Computed values

wurtzite-structure AlN containing 25 at.% magnesium and 25 at.% silicon relative to total cations, cell and ions relaxed to zero stress, single Al₂₄Mg₁₂Si₁₂N₄₈ SQS cell by DFT-HSE06 (remark: not checked against measurements) -> unit-cell dimension a 3.125 angstrom, unit-cell dimension along the c axis 4.977 angstrom
layered hexagonal (held flat) GaN with Sc on 25% of the cation sites, stress-free, one quasi-random Ga36Sc12N48 cell by r²SCAN+rVV10 -> unit-cell dimension a 3.414 angstrom, unit-cell dimension along the c axis 4.572 angstrom
B1-phase Ga₀.₇₅Sc₀.₂₅N with In occupying 2.08% of cation sites, cell and ions relaxed to zero stress, single Ga₃₅Sc₁₂InN₄₈ SQS cell by DFT-PBEsol (remark: not checked against measurements) -> unit-cell dimension a 4.302 angstrom
sapphire (Al₂O₃) by HSE06 (as a correction to r²SCAN forces) -> length of lattice vector a 4.751 angstrom, length of lattice vector c 12.973 angstrom; vs expt.: a = 4.759 Å (α (corundum))
B3-type ZnO with Sr at 16.7% cation-site occupancy, cell and ions relaxed to zero stress, single Zn₄₀Sr₈O₄₈ SQS cell by DFT-PBEsol (remark: not checked against measurements) -> unit-cell dimension a 4.683 angstrom
HfO₂, polar orthorhombic phase (Pca21), (001)-oriented film, -2% biaxial strain by DFT-PBEsol (remark: not checked against measurements) -> unit-cell dimension a 5.124 angstrom, unit-cell parameter b 4.917 angstrom, unit-cell dimension along the c axis 5.111 angstrom
vacancy-compensated Sc-doped Pca2₁ ZrO₂, Sc on 6.25% of cation sites and vacancies on 1.56% of O sites, (001) film, +3% biaxial strain, one Zr₃₀Sc₂O₆₃ SQS by DFT (LDA) (remark: not checked against measurements) -> unit-cell dimension a 5.357 angstrom, unit-cell parameter b 5.166 angstrom, unit-cell dimension along the c axis 4.946 angstrom
Gd,Nb-codoped polar orthorhombic HfO₂ (Pca2₁) with 6.25% Gd and 6.25% Nb on the cation sites, cell and ions relaxed to zero stress, single Hf₂₈Gd₂Nb₂O₆₄ SQS cell by r²SCAN+rVV10 (remark: not checked against measurements) -> unit-cell dimension a 5.245 angstrom, unit-cell parameter b 5.037 angstrom, unit-cell dimension along the c axis 5.061 angstrom
KPb2 in P63/mmc by DFT-r2SCAN -> length of lattice vector a 6.707 angstrom, length of lattice vector c 10.852 angstrom; vs expt.: a = 6.66, c = 10.76 Å (C14, 298 K, X-ray powder diffraction)
wurtzite Zn0.67Mg0.33O with La on 12.5% of the cation sites and compensating vacancies on 6.25% of the cation sites, stress-free, one quasi-random Zn23Mg16La6O48 cell by r²SCAN+rVV10 (remark: not checked against measurements) -> unit-cell dimension a 3.324 angstrom, unit-cell dimension along the c axis 5.135 angstrom
TaB in No. 63, with b the longest axis and c the shortest by DFT-PBEsol -> length of lattice vector a 3.264 angstrom, b-axis lattice constant 8.647 angstrom, length of lattice vector c 3.144 angstrom; vs expt.: a = 3.28, b = 8.67, c = 3.15 Å (polycrystal, X-ray diffraction, on the paper's own axes)
wurtzite GaN with Y on 8.33% of the cation sites, (0001) film at +3% biaxial strain, one quasi-random Ga44Y4N48 cell by DFT-r2SCAN (remark: not checked against measurements) -> unit-cell dimension a 3.336 angstrom, unit-cell dimension along the c axis 5.124 angstrom